According to DFT (PBEsol), ZrNb3C4 in Pm-3m has a cell volume per atom of 11 Å³ per atom.
According to DFT (PBEsol), cubic Ti₄FeRe₃ in Im-3m has a cell volume per atom of 14 Å³ per atom.
At the DFT (PBE) level, cubic ordered Rb₀.₂₅K₀.₇₅Cl in Pm-3m shows a cell volume per atom of 34 Å³ per atom.
According to DFT (r2SCAN), Ti2VCN2 in P3m1 has a cell volume per atom of 9 Å³ per atom.
At the DFT (PBEsol) level, tetragonal HfNb₂N₃ in I4/mmm shows a cell volume per atom of 11 Å³ per atom.
At the DFT (PBE) level, δ′-LiAl3 in Pm-3m shows a cell volume per atom of 16 Å³ per atom.
At the MACE-MPA-0 (machine-learned potential) level, HfSiSe4 in I41/amd shows a cell volume per atom of 26 Å³ per atom.
At the PET-OMAD-S (machine-learned potential) level, cubic dicalcium silicide in Fm-3m shows a cell volume per atom of 30 Å³ per atom.
According to DFT (PBE), cubic SnPb₃Te₄ in Pm-3m has a cell volume per atom of 35 Å³ per atom.
At the PET-OMAD-S+D3(BJ) (machine-learned potential) level, rhombohedral ordered Sc₀.₅Al₀.₅N in R-3m (+0.8% (0001) biaxial strain) shows a cell volume per atom of 10 Å³ per atom.
At the vdW-DF-cx level, tetragonal WSiC₂ in P-4m2 shows a cell volume per atom of 12 Å³ per atom.
At the DFT (PBEsol) level, tetragonal AlBP₂ in P-4m2 (under 5 GPa) shows a cell volume per atom of 15 Å³ per atom.
At the DFT (PBEsol) level, strontiofluorite (strontium difluoride) (under 20 GPa) shows a cell volume per atom of 13 Å³ per atom. Experimentally, SrF2 (Fm-3m) at ambient pressure has a volume of 16.26 Å³/atom (diffraction).
According to PET-OMat-S (machine-learned potential), Li8Se3S in Pm-3m has a cell volume per atom of 17 Å³ per atom.
According to DFT (LDA), ZB indium monophosphide (-1% [111] uniaxial strain) has a cell volume per atom of 25 Å³ per atom. Measurements on unstrained InP (F-43m) find a volume of 25.41 Å³/atom (diffraction).
According to DFT (PBE), NaCl-type thallium monoiodide has a cell volume per atom of 45 Å³ per atom. When TlI (Pm-3m) is measured, the volume is 36.99 Å³/atom (diffraction).